Computed values

| crystal | symmetry | case | theory | result | experimental value |
|---|---|---|---|---|---|
| AuCsICl2 | I4/mmm | - | HSE06 hybrid DFT | calculated E_gap 1.49 eV | - |
| GaCoRb2S4 | C2 | - | r2SCAN meta-GGA | average volume per atom 28.1 A^3/atom | - |
| CrB2 | P63/mmc | treated as non-magnetic | r2SCAN meta-GGA | average volume per atom 8.0 A^3/atom | CrB2 (P6/mmm): volume = 7.82 Å³/atom (diffraction) |
| α-W2C | P-3m1 | - | r²SCAN+rVV10 | average volume per atom 12.4 A^3/atom | - |